Computed values

rev-vdW-DF2 predicts that Pb$_3$SSe$_2$ (Immm, orthorhombic) has a volume of 29.5 Å³ per atom.
DFT (PBE) predicts that ordered Sn$_{0.5}$Ge$_{0.5}$C$_7$ (P$\bar{4}$m2, tetragonal) (under biaxial strain of -0.5% in the (001) plane) has a volume of 7.6 Å³ per atom.
PBE+U gives Ni$_7$Hg$_3$Ba$_2$O$_{14}$ (C2/m, monoclinic) a volume of 13.2 Å³ per atom.
GFN1-xTB (tight binding) gives zirconium disulfide (P4$_2$/nmc, tetragonal) a volume of 21.0 Å³ per atom.
DFT (PBEsol) gives CdMgGe$_2$P$_4$ (I$\bar{4}$, tetragonal) (under biaxial strain of +1.2% in the (001) plane) a volume of 22.2 Å³ per atom.
MACE-MPA-0 (machine-learned potential) gives B2PN (P-4m2) (remark: doubtful: it relaxed to a cell whose proportions differ from the given one's by over 8%) a volume of 8.8 Å³ per atom.
DFT (PBEsol) predicts that Al$_6$Se$_7$ (P2$_1$/m, monoclinic) has a volume of 20.6 Å³ per atom.
MACE-MPA-0 (machine-learned potential) predicts that Sn$_2$ZnMgO$_6$ (R3, rhombohedral) (under biaxial strain of +2.4% in the (0001) plane) has a volume of 12.1 Å³ per atom.
DFT (PBE) gives AlNi$_2$W (Fm$\bar{3}$m, cubic) (at a pressure of 4 GPa) a volume of 12.7 Å³ per atom.
DFT (r2SCAN) predicts that ZrTi2VSi4 (Pmmm) (at 12 GPa) has a volume of 13.8 Å³ per atom.
DFT (r2SCAN) predicts that W$_3$Ti$_2$NbN$_6$ (P3m1, trigonal) has a volume of 10.1 Å³ per atom.
When unstrained Ag2Se (P212121) is measured, the volume is 19.80 Å³/atom (diffraction). PET-MAD-S 1.6 (machine-learned potential) predicts that Ag2Se (P212121) (-1.5% biaxial strain in the (001) plane) has a volume of 20.0 Å³ per atom.